First-principles data

crystal  space group  system  method  remark  result  experiment
Ti2SiGe  Pmmm  -0.8% uniaxial strain along [100]  DFT (LDA)  -  density of states within about 0.2 eV of the Fermi level 0.590 states/eV per atom  -
ordered In0.5Ga0.5N  Pmc21  -1% uniaxial deformation along [001]  DFT (PBE)  -  lattice constant a 3.386 Å; lattice constant b 5.923 Å; lattice constant c 5.454 Å; density 6.454 g/cm³; mean distance to the nearest neighbour 2.019 Å; shortest distance from In to its first shell of neighbours 2.148 Å  -
alpha-GeSe  Pnma  -  HSEsol  -  calculated band gap 1.13 eV  band gap 1.2 eV (optical)
dhcp Co  P63/mmc  -  MACE-MPA-0 (machine-learned potential)  without LO-TO splitting  top optical phonon 240 cm-1  -
CoRhFe2  Cmmm  biaxial ε∥ = +1%, (100) plane  DFT (PBE)  -  net moment 2.14 μB/atom  -
Si2GeO6  C222  biaxial ε∥ = +2.4%, (100) plane  GLLB-SC  -  mean electron mass 0.60 m_e  -
NbTaLi2O6  R3  +3% uniaxial deformation along [1-100]  DFT (PBEsol)  -  lattice constant c 13.70 Å; density 5.957 g/cm³; mean distance to the nearest neighbour 1.932 Å; shortest distance from Li to its first shell of neighbours 2.040 Å; longest distance from Li to its first shell of neighbours 2.333 Å; mean transverse strain -0.604 %  -
Co2CuGe2  Pmma  -  DFT (PBE)  -  lattice constant a 5.011 Å; lattice constant b 3.875 Å; lattice constant c 6.677 Å; density 8.366 g/cm³; mean distance to the nearest neighbour 2.415 Å; shortest distance from Ge to its first shell of neighbours 2.378 Å  -
SiCO4  P21  biaxial ε∥ = +0.8%, (010) plane  PET-MAD-S 1.6 (machine-learned potential)  -  energy relative to the unstrained cell 0.743 meV/atom; mean in-plane stress, positive in tension 1.382 GPa  -
AlN  -  two-dimensional structure  DFT (PBE)  -  mean in-plane Young's modulus of the sheet 114.1 N/m  -
beta-AlGaO3  -  [001]–[010] shear strain: +1.8%  DFT (PBEsol)  -  calculated band gap 3.14 eV  AlGaO3 (alloy, R-3c): band gap 6.45 eV (film, XPS energy-loss onset)
hexagonal diamond Si  P63/mmc  -  DFT (LDA)  -  lowest optical phonon at the zone centre (negative if imaginary) 95.04 cm⁻¹  -
Hf2SrBaO6  P4/mmm  -  DFT (PBE)  -  lattice constant a 5.912 Å; lattice constant c 4.178 Å; density 7.709 g/cm³; mean distance to the nearest neighbour 2.261 Å; shortest distance from Sr to its first shell of neighbours 2.938 Å; longest distance from Sr to its first shell of neighbours 2.956 Å  -
WCrO6  P4/mmm  -  DFT (PBE)  -  volume 13.1 Å³/atom  -
In2MgLi  F-43m  at a pressure of 6 GPa  PBE+D3+SOC  -  density of states within about 0.2 eV of the Fermi level 0.456 states/eV per atom; mean Fermi velocity 8.970 10⁵ m/s  -
Ni2RuGe  Fm-3m  -  DFT (PBE)  -  density of states within about 0.2 eV of the Fermi level 1.319 states/eV per atom; mean Fermi velocity 1.693 10⁵ m/s  -
AlNiLa2O6  P4/mmm  -  DFT (PBE)  -  density of states within about 0.2 eV of the Fermi level 0.100 states/eV per atom; spin polarisation near the Fermi level 0.91 %; largest spin moment on one atom 0.178 μB  -
InGaPAs  Pmn21  +2% biaxial strain in the (001) plane  PET-MAD-S 1.6+D3(BJ) (machine-learned potential)  -  energy relative to the unstrained cell 5.444 meV/atom; mean in-plane stress, positive in tension 1.800 GPa  -
ReMnSr2Sb4  I-4m2  -  DFT (LDA)  -  net moment 0.33 μB/atom  -
NbSi4C3Ge2  P3m1  at a pressure of 12 GPa  GFN1-xTB (tight binding)  -  volume 12.9 Å³/atom  -
Cu2O  Pn-3m  -  DFT (LDA)  -  shear modulus (Hill average) 4.56 GPa; Young's modulus (Hill average) 13.54 GPa; elastic constant C11 156.3 GPa; elastic constant C12 141.5 GPa; elastic constant C44 3.27 GPa  shear modulus 10.3 GPa (Cu2O type, 293 K, Hill average from single-crystal elastic constants, ultrasonic pulse), Young's modulus 30.12 GPa, C11 116.5 GPa (pulse-echo), C12 105 GPa, C44 13.6 GPa (cuprite, 293 K)
MoNbTa  P3m1  -  DFT (PBE)  -  density 11.86 g/cm³; mean distance to the nearest neighbour 2.780 Å; lattice constant a 4.552 Å; lattice constant c 2.885 Å; mean distance from the Nb site to its 8 nearest neighbours 2.825 Å  -
PtNiPd2Ge4  Pm  biaxial ε∥ = -1.6%, (001) plane  DFT (PBEsol)  -  lattice constant a 5.519 Å; lattice constant b 3.527 Å; lattice constant c 6.194 Å; density 10.43 g/cm³; mean distance to the nearest neighbour 2.428 Å; shortest distance from Pt to its first shell of neighbours 2.514 Å  -
Mg2NaRbF6  P4/mmm  -  DFT (LDA)  doubtful  hole mass (harmonic mean over directions) 3.328 m_e  -
CuScTe2  P3m1  -1% uniaxial deformation along [11-20]  PET-OMat-S+D3(BJ) (machine-learned potential)  -  volume 25.0 Å³/atom  -
Zn6MgSe7  R3m  +1.6% biaxial strain parallel to (0001), zero out-of-plane strain  DFT (PBE)  -  mean electron mass 0.09 m_e  -
CoPdO2 delafossite  -  -1.2% uniaxial deformation along [11-20]  DFT (PBE)  -  lattice constant a 2.862 Å; lattice constant c 17.88 Å; density 7.815 g/cm³; mean distance to the nearest neighbour 1.933 Å; shortest distance from Pd to its first shell of neighbours 2.013 Å; longest distance from Pd to its first shell of neighbours 2.013 Å  unstrained CoPdO2 (delafossite, R-3m): a = 2.83, c = 17.743 Å
cubic ZrPbO3  -  -  DFT (r2SCAN)  doubtful: it includes the strain energy of another functional's geometry  energy of formation -2.71 eV/atom  -
Cu2GaAlO4  P-3m1  -  DFT (r2SCAN)  -  mean electron mass 0.57 m_e  -
cubic AlLaO3  -  -1% uniaxial deformation along [001]  MS2  -  calculated band gap 3.56 eV  unstrained AlLaO3 (perovskite): band gap 5.6 eV (d-state bandgap)
Al2CuNi  P4/mmm  biaxial ε∥ = +1%, (100) plane  DFT (PBEsol)  -  lowest optical phonon at the zone centre (negative if imaginary) 147.7 cm⁻¹  -
Mn3HgTe4  P-3m1  FM state  DFT (PBEsol)  -  density of states within about 0.4 eV of the Fermi level 0.625 states/eV per atom; spin polarisation near the Fermi level -0.59 %; largest spin moment on one atom 3.521 μB  -